DFT results

Compound  Symmetry  Case  Method  Remark  Result  experimental value
Cd2HgZnS4  P3m1  +0.8% biaxial strain in the (0001) plane  HSE06@PBE  -  calculated smallest direct gap 1.584 eV  -
ZrMoMnOs  I-4m2  -  DFT-r2SCAN  -  net magnetic moment 0.00 μB/atom  -
Li2La2Ti3O10  I4/mmm  pressure: 16 GPa  DFT-HSE06  -  calculated smallest direct gap 3.516 eV  Li2La2Ti3O10 (I4/mmm) at ambient pressure: band gap 3.64 eV (powder)
HfSnS4  Cmmm  -  PET-OMat-S (machine-learned potential)  -  formation energy -0.84 eV/atom  -
LaBN2  P-1  -  HSE06@PBE  -  calculated smallest direct gap 3.723 eV  -
RbAgF3  Pm-3m  -0.5% strain applied along the [111] axis  SevenNet-0 (machine-learned potential)  -  volume 17.4 Å³/atom  unstrained RbAgF3 (I4/mcm): volume 16.94 Å³/atom (diffraction)
BiCl  C2/m  -  r2SCAN+D3(BJ)  without LO-TO splitting  highest zone-center phonon frequency 227 cm-1  -
sidorenkite (Na3MnCPO7)  -  +2% strain along [001], no Poisson relaxation  MACE-MPA-0 (machine-learned potential)  -  energy relative to the unstrained cell 1.731 meV/atom; uniaxial stress, positive in tension 2.143 GPa  -